Compound  Space group  System  Theory  Remark  Result  experiment
cubic BaZrO3  Pm-3m  +2.4% uniaxial strain along [111]  rigid-ion Morse (force field)  without LO-TO splitting  ω_max(Γ) 806 cm^-1  unstrained BaZrO3 (cubic perovskite, Pm-3m): highest zone-centre phonon 516 cm⁻¹ (single crystal, infrared reflectivity with Kramers-Kronig analysis)
GaSc2YN4  Cm, #8  -  DFT-PBE  -  direction-averaged hole mass mh (harmonic mean) 0.650 mₑ  -
Bi2Y  Cmce, #64  -  PET-MAD-S 1.6 (machine-learned potential)  -  lowest zone-center optical phonon frequency (negative if imaginary) 17.97 cm^-1  -
ordered Ge0.75Sn0.25  P-3m1, #164  -  DFT (LDA)  -  volume per atom 25 Å^3/atom  -
B2NP  Pmm2, #25  at 1.5 GPa  DFT (LDA)  -  volume per atom 11 Å^3/atom  -
ZrMoN2  P-3m1  -1% uniaxial strain along [0001]  DFT-PBEsol  -  average transverse strain 0.293 %  -
ordered Sc0.5Al0.5N  R-3m, #166  -  DFT-PBEsol  without LO-TO splitting  ω_max(Γ) 681 cm^-1  -
ordered Hf0.2Zr0.8O2  I4/mmm, #139  -  SCAN  -  electron effective mass 0.88 mₑ  -
SiGe  P63mc  -3% biaxial strain in the (0001) plane  DFT-PBEsol  doubtful: the gap is so narrow that the bands may be crossed or inverted  theoretical Eg^dir 0.470 eV  -
MoSc2N2O2  P-6m2, #187  on the lattice of Y2MoN2O2  RPBE  -  theoretical E_gap 0.0 eV  -
Sc2O2S  I4/mmm  -  LDA (VWN)  -  electron effective mass 4.98 mₑ  -
GaAl2  P-3m1  -  DFT-PBE  -  volume per atom 17 Å^3/atom  -
wurtzite AlP  -  +2% uniaxial strain along [1-100]  PBEsol+D3(BJ)  without LO-TO splitting  ω_max(Γ) 440 cm^-1  -
CuAlO2  P6_3/mmc, #194  on the lattice of ScCuO2  HSE06+D3(BJ)-ATM  -  theoretical Eg^dir 3.554 eV  -
GaTe  -  2D slab  DFT-PBE  -  lattice constant a 4.137 Å; lattice parameter b 23.91 Å; mean nearest-neighbour (NN) spacing 2.581 Å; thickness between the outermost atoms 5.463 Å  -
ZrHf2CP  R3m, #160  -  WC  -  electronic DOS in a window of about ±0.2 eV centered on the Fermi energy 0.797 states/eV per atom  -